| compound | symmetry | case | functional | remark | result | experimental value |
|---|---|---|---|---|---|---|
| ReW2O9 | P-3m1 | -2% uniaxial strain along [11-20] | LDA | - | cell volume per atom 13.4 A^3/atom | - |
| Cu2CdO4 | R3m | - | SevenNet-0 (machine-learned potential) | - | cell volume per atom 11.8 A^3/atom | - |
| V2Te3 | R-3 | -2% biaxial strain in the (0001) plane | PET-OMat-S (machine-learned potential) | - | cell volume per atom 24.6 A^3/atom | - |
| La3Y3TaNbO14 | P1 | +0.8% biaxial strain in the (001) plane | SevenNet-0 (machine-learned potential) | - | energy relative to the unstrained structure 1.149 meV/atom; half-trace of the in-plane stress tensor (compression negative) 1.590 GPa | - |
| CSi13 | R3 | - | r2SCAN | - | formation energy per atom 0.05 eV per atom | - |
| BaLiAgGeSe4 | I-4 | +1% uniaxial strain along [001] | PBEsol | - | strain averaged over the two transverse directions -0.251 % | - |
| wurtzite aluminium antimonide | - | - | WC | without LO-TO splitting | top zone-centre optical mode 321 cm^-1 | AlSb (F-43m): highest zone-centre phonon 319 cm⁻¹ (infrared reststrahlen reflectivity) |
| copper(II) stannate | Pca21 | - | MACE-MPA-0 (machine-learned potential) | - | B_0 131 GPa | - |
| ScGaO3 | Pnma | +0.75% uniaxial strain along [001] | PET-MAD-S 1.6 (machine-learned potential) | - | cell volume per atom 10.1 A^3/atom | - |
| Pb2Pd | I4/mmm | - | rev-vdW-DF2 | - | DOS within ~0.2 eV of E_F 0.601 states/eV per atom; mean Fermi velocity ⟨v_F⟩ 7.491 10⁵ m/s | - |
| ZnAl2Se4 | I-4 | -1% uniaxial strain along [001] | PBE | - | conduction-band effective mass 0.18 m_0 | - |
| Cd2AsI | R3m | on the lattice of Cd2AsBr | SevenNet-l3i5+D3(BJ) (machine-learned potential) | - | second-order elastic constant C44 0.75 GPa; Hill-averaged Poisson ratio 0.445 | - |
| In2GaSb2Bi | Imm2 | -1.5% uniaxial strain along [001] | PBEsol | - | d_max from Ga to its first coordination shell 2.749 Å; strain averaged over the two transverse directions 0.555 % | - |
| MgZn5O6 | P3m1 | - | PBE | - | formation energy per atom -1.62 eV per atom | - |
| tetragonal rutile stannic oxide | - | +3% uniaxial strain along [001] | PBEsol | doubtful | calculated band-gap energy 0.67 eV | unstrained SnO2 (rutile, P42/mnm): band gap 3.54 eV (298 K, direct) |
| ordered TlCl0.5I0.5 | R-3m | on the lattice of K2ClI | HSE06@PBE | - | calculated band-gap energy 2.01 eV | - |
| AgCuGa2O4 | P-6m2 | - | MACE-MPA-0 (machine-learned potential) | - | cell volume per atom 12.0 A^3/atom | - |
| B1 lithium hydride | - | +1.6% uniaxial strain along [111], other dimensions held | PBEsol | - | energy relative to the unstrained structure 0.398 meV/atom; σ_uniaxial (tensile > 0) 1.619 GPa | - |
| ordered Cd0.5Zn0.5Te | P-4m2 | - | LDA | - | cell volume per atom 30.6 A^3/atom | - |
| Ag2PbGeO4 | P-3m1 | at 2 GPa | LDA | - | unit cell dimension a 3.220 Å; cell length c 12.70 Å; crystal density 8.151 g/cc; average nearest-neighbour interatomic distance 2.061 Å; shortest bond length from Ge to its first coordination sphere 2.080 Å; d_max from Ge to its first coordination shell 2.080 Å | - |
| chromium ditelluride | Pa-3 | - | LDA | - | calculated band-gap energy 0.00 eV | - |
| CaCoSb | Pmc21 | - | PBE | - | formation energy per atom -0.47 eV per atom | - |
| Ga5AlN6 | P31m | +1.5% biaxial strain in the (0001) plane, other dimensions held | HSE06@PBE | - | calculated band-gap energy 3.08 eV | - |
| PdMnS2 | Pmm2 | - | PBEsol | not the ground state | magnetic moment per atom 0.89 Bohr magnetons per atom | - |